Computed values

crystal, symmetry, case, functional, remark, result, experiment
B2 KCl(110) surface, -, 15.9-Å-thick slab, PBE0@PBE, -, IP 6.96 eV, KCl (Fm-3m): ionisation energy = 8.72 eV (photoelectric threshold)
HfSi3O8, "C2/m, no. 12", -, HSE06@PBE, -, calculated largest eigenvalue gap in the neighborhood of the Fermi level 5.492 eV; calculated E_gap (HOMO-LUMO) 5.492 eV, -
B2 NiAl, Pm-3m, "Zn substituting for Al, 1 in 16", PBE, -, DOS near E_F (about ±0.4 eV) 0.429 states/eV per atom, -
Sb2S3, C2/m, -, PBE+D3(BJ), -, volume 23.9 Å^3/atom, Sb2S3 (Pnma): volume = 24.37 Å³/atom (diffraction)
SiGe7, "Cm, no. 8", -, r2SCAN, -, DOS near E_F (about ±0.4 eV) 0.034 states/eV per atom, -
Pb2ZrTiO6, P4mm, "V substituting for Ti, 1 in 4", LDA, doubtful, maximum atom-resolved spin moment 0.793 Bohr magnetons, -
Mo2SeTe3, "P2_1/m, no. 11", -, PBEsol, -, calculated bandgap 0.64 eV, -
YHfC4, Pmmm, -, PBEsol, -, DOS near E_F (about ±0.4 eV) 0.200 states/eV per atom, -